Computed values

* Ti2WVO8 (space group Cmmm, No. 65): SevenNet-l3i5 (machine-learned potential) (remark: not the ground state; without LO-TO splitting) maximum zone-center phonon frequency (no LO-TO splitting) 724 cm-1
* RhPt2Ni (space group P3m1, No. 156): PET-OMat-S (machine-learned potential) volume per atom 14.3 A^3/atom
* 19H-SiC: GFN1-xTB (tight binding) volume per atom 11.3 A^3/atom; vs experiment: volume = 10.34 Å³/atom (diffraction)
* Al2SeS (space group P-6m2, No. 187), biaxially strained by -1.2% in the (0001) plane: HSE06@PBE theoretical electronic band gap 2.07 eV
* Na2LiTe3 (space group Cmcm, No. 63): DFT-PBE density of states N(E) averaged over approximately EF ± 0.4 eV 0.350 states/eV per atom
* Pb2HfNbO6 (space group P4/mmm, No. 123), (110)-plane biaxial strain: +2.4%, cell clamped out of plane: PET-OMAD-S (machine-learned potential) E(ε) − E(0) 19.05 meV per atom, average of the two in-plane principal stresses (tension taken as positive) 8.854 GPa
* Mg2CdZnS4 (space group Pm, No. 6): DFT-PBEsol volume per atom 22.2 A^3/atom
* CoPtCu (space group P3m1, No. 156), biaxially strained by -1.6% in the (0001) plane: DFT-PBEsol out-of-plane strain ε⊥ for the (0001) orientation 1.232 %
* NbO2 (space group I41/amd, No. 141): SCAN density of states N(E) averaged over approximately EF ± 0.2 eV 0.238 states/eV per atom
* SrMg (space group Pm-3m, No. 221), under an applied pressure of 4 GPa: r²SCAN+D4 (remark: without LO-TO splitting) maximum zone-center phonon frequency (no LO-TO splitting) 209 cm-1
* LuGe2TaO6 (space group Fm-3m, No. 225): MACE-MPA-0 (machine-learned potential) (remark: without LO-TO splitting) maximum zone-center phonon frequency (no LO-TO splitting) 872 cm-1
* Ge3As4 (space group P-43m): r²SCAN+SOC Hill-averaged Poisson ratio 0.239, polycrystalline longitudinal elastic wave velocity vl 4.430 km/s, shear sound speed (polycrystalline) 2.593 km/s, Debye temperature from elastic constants 299.7 K